compound & space group & system & experiment & theory & remark & volume [Å3/atom] \\
\hline
Au3 Ga2 Sr1 & P6/mmm, hexagonal & - & - & SCAN & - & 20.0 \\
F6 K1 Pt1 Rb1 & P312, trigonal & - & - & SOGGA & - & 20.1 \\
Cu2 In1 Pd2 Sn1 & I4mm, tetragonal & (110) biaxial strain, ε = -0.8% & - & r2SCAN+rVV10 & - & 16.2 \\
Ag1 Hf2 Ir1 & P4/mmm, tetragonal & - & - & MACE-MPA-0 (machine-learned potential) & - & 18.5 \\
Ag1 Ca2 Sr1 & P4mm, tetragonal & - & - & PET-OMat-S (machine-learned potential) & - & 36.4 \\
Mn2OSe & I-42d & - & - & HSE06 & not the ground state & 18.8 \\
Pb2 Zr1 & P21/m, monoclinic & - & - & r2SCAN & - & 25.4 \\
YHBrI & P63mc & at 3 GPa & - & vdW-DF-cx & - & 21.8 \\
H6 Li2 Mg1 Zn1 & R3, rhombohedral & external pressure of 6 GPa & - & r2SCAN & - & 7.9 \\
TeO2 & Ima2 & - & TeO2 (P41212): volume 14.70 Å³/atom (diffraction) & PBEsol & - & 16.4 \\
AlBNAs & R3m & -3% biaxial strain in the (11-20) plane & - & MS2 & - & 11.8 \\
Ba1 Na1 O6 Zr2 & P4/mmm, tetragonal & - & - & r2SCAN+SOC & - & 14.6 \\